Calculated properties

| crystal | space group | method | calculated band-gap energy [eV] | lab value |
|---|---|---|---|---|
| TlLiTe2 | I-42d | hybrid DFT (HSE06) | 1.43 | - |
| WNbLiO6 | R3 | DFT (r2SCAN) | 3.47 | - |
| Bi2GeTe4 | R-3m | hybrid DFT (HSE06) | 0.90 | band gap = 0.2 eV |
| AuBaP | P213 | hybrid DFT (HSE06) | 1.08 | - |